Computed values

Q: What does MACE-MPA-0+D3(BJ) (machine-learned potential) give for rutile-type SiO₂ (at 8 GPa)?
A: The average volume per atom is 7.8 Å³/atom.
Experimentally, SiO2 (P42/mnm) at ambient pressure has a volume of 7.75 Å³/atom (diffraction).

Task: estimate the GGA-PBEsol result for SnMoO₅ in Pmn2₁.
Answer: average volume per atom 14.0 Å³/atom

Task: estimate the AM05 result for HfTa₂C₃ in P-3m1 (-3.6% biaxial strain in the (0001) plane).
Answer: average volume per atom 10.8 Å³/atom

Q: What does GGA-PBEsol give for SnSi₇ in R3?
A: The average volume per atom is 19.2 Å³/atom.

Q: What does GGA-PBEsol give for CoF2 in P42/mnm?
A: The average volume per atom is 11.3 Å³/atom.
Experimentally, CoF2 (P42/mnm) has a volume of 11.68 Å³/atom (diffraction).

Task: estimate the PET-OMat-S (machine-learned potential) result for NbW in Pm-3m.
Answer: average volume per atom 17.1 Å³/atom

Task: estimate the Stillinger-Weber (force field) result for zinc-blende CdS in F-43m.
Answer: average volume per atom 24.8 Å³/atom
When CdS (F-43m) is measured, the volume is 24.81 Å³/atom (diffraction).

Task: estimate the GGA-PBE result for Hf₅WCN₅ in P3m1 (at 8 GPa).
Answer: average volume per atom 11.3 Å³/atom

Q: What does GGA-PBEsol give for Ag₅CuSn₂ in Pm?
A: The average volume per atom is 17.5 Å³/atom.

Q: What does rev-vdW-DF2 give for VPt₂Se₆ in P-3m1?
A: The average volume per atom is 20.8 Å³/atom.

Task: estimate the GGA-PBE result for Li₂In₂SiGe₃O₁₂ in P1.
Answer: average volume per atom 12.4 Å³/atom

Q: What does r²SCAN give for Si₄Ge₃C in P-43m (+1.5% biaxial strain in the (001) plane)?
A: The average volume per atom is 18.4 Å³/atom.

Task: estimate the MACE-MPA-0 (machine-learned potential) result for SrPbTiSnO₆ in F-43m.
Answer: average volume per atom 13.1 Å³/atom

Q: What does GGA-PBEsol give for AsTaO₄ in Cmmm (at 3 GPa)?
A: The average volume per atom is 11.8 Å³/atom.

Task: estimate the PET-OMat-S (machine-learned potential) result for In₂PtBi₂ in C2/c (+1.2% biaxial strain in the (001) plane).
Answer: average volume per atom 26.8 Å³/atom

Q: What does GFN1-xTB (tight binding) give for 3C-SiC in F-43m (+1.5% biaxial strain in the (110) plane)?
A: The average volume per atom is 11.5 Å³/atom.
Experimentally, unstrained SiC (F-43m) has a volume of 10.35 Å³/atom (diffraction).

Task: estimate the rigid-ion Morse (force field) result for Sr2SnTiO6 in Fm-3m (at 10 GPa).
Answer: average volume per atom 12.1 Å³/atom

Q: What does SevenNet-l3i5 (machine-learned potential) give for Al4MgZnO8 in F-43m (-2% biaxial strain in the (111) plane)?
A: The average volume per atom is 9.5 Å³/atom.

Task: estimate the GGA-PBE result for Ba3HfZr2O9 in Cmmm.
Answer: average volume per atom 15.1 Å³/atom

Q: What does PBE+D3(BJ) give for trigonal Se in P3₂21 (-0.5% biaxial strain in the (0001) plane) (remark: doubtful: it relaxed to a cell whose proportions differ from the given one's by over 8%)?
A: The average volume per atom is 24.3 Å³/atom.
In experiments on unstrained Se (P3121), the volume is 26.10 Å³/atom (diffraction).

Q: What does SCAN give for cubic ZrC?
A: The average volume per atom is 13.0 Å³/atom.
As measured, it has a volume of 12.98 Å³/atom (298 K, diffraction).

Task: estimate the r²SCAN result for cubic perovskite CsCaBr₃.
Answer: average volume per atom 37.3 Å³/atom

Q: What does GGA-PBE give for LaAlSi in I41md?
A: The average volume per atom is 22.9 Å³/atom.

Task: estimate the Stillinger-Weber (force field) result for HgZnTe₂ in R3m.
Answer: average volume per atom 30.9 Å³/atom